3R-InSe / PBE+D3 / volume 30 Å³/atom
Ti4C3N (R-3m), -0.75% biaxial strain in the (0001) plane / AM05 / volume 10 Å³/atom
MoW₆ (R3̄) / EAM (force field) / volume 16 Å³/atom
CuS (C2/c) / GGA-PBEsol / volume 16 Å³/atom; vs expt.: CuS (P63/mmc): volume = 16.82 Å³/atom (55 K, diffraction)